Computed values

formula	symmetry	system	experiment	method	remark	top optical phonon [cm⁻¹]
GaSSeTl	P63mc	-	-	HSE06+D3(BJ)	without LO-TO splitting	309
AlGaSe5	I-4	under 1 GPa pressure	-	r2SCAN+D3(BJ)-ATM	without LO-TO splitting	390
Al7AsN2P4	R3m	-	-	MACE-MPA-0 (machine-learned potential)	without LO-TO splitting	667
CGeSi6Sn4	C2	biaxially strained by +2.4% in the (001) plane, cell otherwise fixed	-	PET-MAD-S 1.6 (machine-learned potential)	without LO-TO splitting	552
VGe2	I4/mmm	-	-	HSE	without LO-TO splitting	257
Cl2Cs2F4Pt	I4/mmm	[001] axis strained uniaxially by -1%	-	r²SCAN	without LO-TO splitting	561
Sc2Ru3In	Cmmm	-	-	PET-MAD-S 1.6 (machine-learned potential)	without LO-TO splitting	257
delafossite AgAlO2	R-3m	-	highest zone-centre phonon 711 cm⁻¹ (3-layer polytype, powder, Raman)	GGA-PBEsol	without LO-TO splitting	695
PbCd3Se2S2	C2	+1.5% shear strain between [001] and [010]	-	GGA-PBEsol	without LO-TO splitting	285
Hf2N6Ti3Zr	C2/m	under 6 GPa pressure	-	r²SCAN	without LO-TO splitting	569
AgAu5Pt2	I4/mmm	[110] axis strained uniaxially by -1%	-	r²SCAN	without LO-TO splitting	170
Au2BiIn2Sb	P-4m2	biaxial ε∥ = +2%, (001) plane	-	GGA-PBEsol	without LO-TO splitting	131
As4Ga5N	Imm2	-	-	r²SCAN	without LO-TO splitting	574
Mo3Se8W	P-6m2	-	-	GFN1-xTB (tight binding)	doubtful: it relaxed to a cell whose proportions differ from the given one's by over 8%; without LO-TO splitting	302
rutile ruthenium(IV) oxide	-	biaxial ε∥ = +1.5%, (110) plane	unstrained RuO2 (rutile, P42/mnm): highest zone-centre phonon 716 cm⁻¹ (single crystal, B2g, highest of Raman-active modes only, Raman scattering)	r²SCAN	without LO-TO splitting	696
Al2NbPt	P4/mmm	[001] axis strained uniaxially by -0.75%	-	HSE	without LO-TO splitting	345
GeLi2S4Zn	I-42m	-	-	PET-MAD-S 1.6 (machine-learned potential)	without LO-TO splitting	415
CsYSeTe	R3m	-	-	r²SCAN	without LO-TO splitting	193
Mo3Nb2	C2/m	-	-	r²SCAN	without LO-TO splitting	248
Br2I2OTe	C2/m	-	-	r2SCAN+rVV10	without LO-TO splitting	224
Co4Ge4NbTa3	P-43m	[110] axis strained uniaxially by -0.5%	-	HSE12	without LO-TO splitting	330
MgNa2Se4Si	I-42m	-	-	N12	without LO-TO splitting	419
CsK2O8P2Sc	P-3m1	[11-20] axis strained uniaxially by +2.4%	-	r²SCAN	without LO-TO splitting	1160
La6N4OS	C2/m	-	-	GGA-PBEsol	without LO-TO splitting	395